First-principles data

Q: What does DFT (PBEsol) give for AgNbO3 (Cmcm) (+1% uniaxial strain along [001])?
A: The longest distance from Ag to its first shell of neighbours is 2.884 Å and the mean transverse strain is -0.245 %.

Q: What does HSE06@PBE give for SiO2 (I4_1/amd)?
A: The computed band gap is 8.17 eV.
Experimentally, SiO2 (phase not stated) has a band gap of 9.0 eV (300 K).

Q: What does DFT (PBEsol) give for a sheet of GeSc2Te4?
A: The electron affinity is 4.56 eV.

Q: What does DFT (PBE) give for Ru (Fm-3m)?
A: The volume is 13.8 Å³/atom.
Experimentally, Ru (P63/mmc) has a volume of 13.55 Å³/atom (diffraction).

Q: What does DFT (PBE) give for ordered Sn0.125Ge0.875 (Cm)?
A: The shortest distance from Sn to its first shell of neighbours is 2.623 Å and the longest distance from Sn to its first shell of neighbours is 2.667 Å.

Q: What does optB88-vdW give for GeBiSbSe4 (R3m)?
A: The formation energy is -0.06 eV/atom.

Task: estimate the DFT (PBE) result for Ta3SbO10 (Pmm2).
Answer: hole mass (harmonic mean over directions) 1.842 m_e

Task: estimate the HSEsol result for BiSbTe3 (R3m) (under 1.5 GPa).
Answer: computed smallest direct gap 0.221 eV

Task: estimate the DFT (PBEsol) result for NbCr2Si6 (C222) (biaxial ε∥ = -2%, (001) plane).
Answer: volume 12.3 Å³/atom

Task: estimate the DFT (PBE) result for BaPbPI (Pmm2) (under 0.5 GPa).
Answer: lattice constant a 4.347 Å, lattice constant b 5.193 Å, lattice constant c 8.394 Å, density 4.403 g/cm³, mean distance to the nearest neighbour 2.978 Å and shortest distance from P to its first shell of neighbours 2.739 Å

Q: What does PBE0@PBE give for ZrSnGeSi3N8 (R3m)?
A: The computed band gap is 2.90 eV.

Q: What does DFT (r2SCAN) give for Ca2VGe2O8 (P4bm)?
A: The magnetic moment is 0.08 μB/atom.

Task: estimate the PBE+D3(BJ) result for KCuH3 (I4/mcm) (remark: doubtful: the cell's symmetry or starting geometry may have kept it from a lower structure).
Answer: lowest optical phonon at the zone centre (negative if imaginary) 99.31 cm⁻¹

Task: estimate the PET-OMat-S (machine-learned potential) result for cubic CsPbCl3 (Pm-3m).
Answer: volume 37.7 Å³/atom
Measurements on CsPbCl3 (Pm-3m) find a volume of 35.22 Å³/atom (diffraction).

Task: estimate the hybrid DFT (HSE06) result for a 2D form of ordered Hf0.5Zr0.5SnSe4 (uniaxial Δa/a0 = +2.4% at fixed transverse dimensions, with a the shortest lattice vector).
Answer: electron affinity 6.10 eV

Q: What does DFT (r2SCAN) give for Cu2HgBr4 (I-42m)?
A: The elastic Debye temperature is 119.3 K.

Task: estimate the DFT (r2SCAN) result for PbGe (F-43m) (under 4.5 GPa).
Answer: volume 29.5 Å³/atom

Q: What does DFT (r2SCAN) give for LiCoOSe (R3m)?
A: The electron effective mass is 2.10 m_e.

Task: estimate the DFT (PBEsol) result for ordered Sn0.2Si0.8C (P3m1).
Answer: bulk modulus 198 GPa

Q: What does MACE-MPA-0 (machine-learned potential) give for FeRu (P4/mmm)?
A: The formation energy is 0.16 eV/atom.

Task: estimate the PET-OMat-S (machine-learned potential) result for ordered Zr0.5Ti1.5NbN3 (P4/mmm).
Answer: formation energy -1.47 eV/atom

Task: estimate the hybrid DFT (HSE06) result for Sc6AlN7 (C2/m).
Answer: computed smallest direct gap 1.778 eV

Q: What does DFT (r2SCAN) give for WGe2 (I4/mmm) (remark: without LO-TO splitting)?
A: The highest zone-center phonon is 274 cm-1.

Task: estimate the PBE+D3(BJ) result for TaWS3Te (P3m1).
Answer: volume 19.2 Å³/atom

Q: What does SevenNet-0 (machine-learned potential) give for ordered Zr0.75Ti0.25Se2 (Amm2) (remark: without LO-TO splitting)?
A: The highest zone-center phonon is 265 cm-1.

Q: What does PBE+D3(BJ) give for ordered ZnS0.1Se0.8Te0.1 (Cm)?
A: The volume is 22.8 Å³/atom.

Q: What does MACE-MPA-0 (machine-learned potential) give for ScNbO4 (Pmc2_1)?
A: The lowest optical phonon at the zone centre (negative if imaginary) is 104.9 cm⁻¹.

Q: What does PET-OMat-S (machine-learned potential) give for ordered Al0.5In0.5N (Cm)?
A: The formation energy is -0.35 eV/atom.

Task: estimate the DFT (PBEsol) result for Cd2InVO6 (C2/m).
Answer: shortest distance from In to its first shell of neighbours 2.137 Å and longest distance from In to its first shell of neighbours 2.200 Å

Q: What does HSE06@PBE give for SrAl2HfO6 (Imm2) (-3% uniaxial strain along [100])?
A: The computed smallest direct gap is 5.975 eV.

Task: estimate the DFT (r2SCAN) result for a 2D form of ordered W0.5Mo0.5Te2.
Answer: computed smallest direct gap 1.128 eV

Q: What does DFT (PBEsol) give for a sheet of SnO (+1.5% biaxial strain in its plane)?
A: The energy relative to the unstrained cell is 3.705 meV/atom and the mean in-plane stress, positive in tension is 1.016 N/m.